First-principles data

DFT-PBEsol run on GaBP₂ (P-4m2, tetragonal) finished: formation enthalpy = -0.22 eV per atom
PET-OMAD-S (machine-learned potential) run on SiGe (P-6m2) finished: C44 = 39.81 GPa, Poisson's ratio from the Hill-averaged bulk and shear moduli = 0.246, calculated Vickers hardness (empirical relation) = 6.971 GPa, longitudinal wave velocity of the polycrystalline aggregate = 5.897 km/s, polycrystalline shear wave velocity = 3.423 km/s, ΘD (elastic) = 408.4 K
DFT-PBEsol run on Mg₂ZnO₃ (I4/mmm, tetragonal) finished: average electron effective mass = 0.29 mₑ
DFT-PBE run on InI (Cmcm) finished: formation enthalpy = -0.58 eV per atom [measured: formation enthalpy = -115.9 kJ/mol (orthorhombic, 298 K)]
DFT-PBEsol run on ordered In₀.₇₅Al₀.₂₅P (P-4m2, tetragonal) finished: lattice constant a = 4.084 Å, c-axis lattice parameter = 11.53 Å, crystal density = 4.277 g/cm3, average nearest-neighbour interatomic distance = 2.482 Å
DFT-PBEsol run on zinc-blende HgS (remark: without LO-TO splitting) finished: highest Γ-point phonon frequency = 171 1/cm [measured: HgS (F-43m): highest zone-centre phonon = 177 cm⁻¹ (film, optical spectra)]
r2SCAN+rVV10 run on cadmoselite (CdSe), -3% biaxial strain parallel to (0001), zero out-of-plane strain finished: average electron effective mass = 0.10 mₑ [measured: unstrained CdSe (P63mc): electron mass = 0.13 m_e (at Γ)]
PET-MAD-S 1.6 (machine-learned potential) run on AlBP₂ (R3m, rhombohedral), +1.6% uniaxial strain parallel to [0001] finished: lowest zone-centre optic mode frequency (negative when imaginary) = 148.3 1/cm
WC run on PdAg₂Sn (Fm-3m, cubic) finished: density of electronic states g(E) within roughly 0.2 eV on either side of the Fermi level = 0.348 states/eV per atom, ⟨vF⟩ = 9.325 10⁵ m/s
DFT-PBEsol run on Ca2MoWO8 (I-4) finished: extraordinary minus ordinary refractive index = 0.019
MACE-MPA-0 (machine-learned potential) run on Ta₂WN₃ (P-62m, hexagonal) (remark: without LO-TO splitting) finished: highest Γ-point phonon frequency = 490 1/cm
DFT-PBEsol run on MoGeSi (P4/nmm) finished: bulk elastic modulus = 196 GPa
PET-OMAD-S (machine-learned potential) run on Ga₂NP (P3m1, trigonal) finished: bulk elastic modulus = 108 GPa
rev-vdW-DF2 run on graphite (C) (P6₃/mmc, hexagonal), P = 4 GPa finished: calculated electronic band gap = 0.00 eV [measured: C (graphite, P63/mmc) at ambient pressure: band gap = 0.0 eV (0 K)]
WC run on RuMo (P-3m1) finished: density of electronic states g(E) within roughly 0.2 eV on either side of the Fermi level = 0.884 states/eV per atom, ⟨vF⟩ = 4.442 10⁵ m/s
DFT (r2SCAN) run on antifluorite Rb₂Se, P = 0.5 GPa (remark: doubtful) finished: mh* (harmonic average over directions) = 2.553 mₑ